Calculations on Li4Mg2SiSn in Cmm2 (-1% uniaxial strain along [001]) with DFT-PBEsol yield a V/N of 17.2 Å^3/atom.
With DFT-PBEsol, we obtain for L12 FePd₃ a ρ of 11.13 g/cc, a mean NN distance of 2.705 Å, a unit-cell parameter a of 3.825 Å and an average distance from the Fe site to its 12 nearest neighbors of 2.705 Å. In the lab, it shows a = 3.851 Å (cP4, L1_2 type).
With HSE06@PBE, we obtain for Sb4SeTe5 in C2/m (-1% uniaxial strain along [100]) (remark: doubtful: the step to a band edge, which was taken from another method's bands, may not hold here) a calculated bandgap of 0.00 eV.
With DFT-PBEsol, we obtain for Ag₅In₃Sn₄ intermetallic in Pmm2, No. 25 a density of states within about 0.4 eV of the Fermi energy of 0.367 states/eV per atom.
Calculations on indium aluminum nitride (InAlN₂) in P3m1, No. 156 with GW (G0W0@PBE) yield a calculated minimum direct band gap of 1.752 eV. When Al0.5In0.5N (alloy, wurtzite, P63mc) is measured, the optical gap is 2.56 eV (film, sputtered on sapphire, degenerate n-type 10^20-10^21 cm-3, Burstein-Moss shifted).
With DFT-PBEsol, we obtain for rock-salt zirconium carbide in Fm3̄m, No. 225 (remark: without LO-TO splitting) a highest phonon wavenumber at q = 0 (without LO–TO splitting) of 442 cm^-1. When it is measured, the zone-centre TO phonon is 13 THz (zone-centre optical mode, TO and LO not distinguished).
With PBE+U, we obtain for Ba₂FeMoO₆ (barium iron molybdate) in P4/mmm, No. 123 (P4/mmm order with 33% unlike pairs) a density of states within about 0.4 eV of the Fermi energy of 0.220 states/eV per atom, a spin polarization near the Fermi level of -22.54 % and a maximum local spin moment of 4.069 Bohr magnetons. As measured, Ba2FeMoO6 (Fm-3m) has an ordered moment of 4.1 μB (for Fe, give or take 0.1, at 10 K, by neutron diffraction, on a powder).
Calculations on zinc-blende aluminum phosphide (+0.8% biaxial strain in the (001) plane) with DFT-PBE (remark: without LO-TO splitting) yield a highest phonon wavenumber at q = 0 (without LO–TO splitting) of 424 cm^-1. Measurements on unstrained AlP (F-43m) find a zone-centre TO phonon of 54.6 meV (300 K).
With LAK, we obtain for In in Im-3m a V/N of 29.5 Å^3/atom. Measurements on In (I4/mmm) find a volume of 26.02 Å³/atom (diffraction).
With PW91, we obtain for Mg₂Hg₂S₃Se in P3m1, No. 156 a V/N of 25.9 Å^3/atom.
Calculations on fluorite-type platinum dialuminide in Fm3̄m, No. 225 with PET-OMAD-S (machine-learned potential) yield a longitudinal acoustic velocity (polycrystalline average) of 4.896 km s⁻¹, a polycrystalline transverse sound velocity of 2.370 km s⁻¹ and a Debye temperature ΘD from the average sound velocity of 307.9 K.
With r2SCAN+rVV10, we obtain for AgAuSn6Bi2 in C2 a V/N of 26.3 Å^3/atom.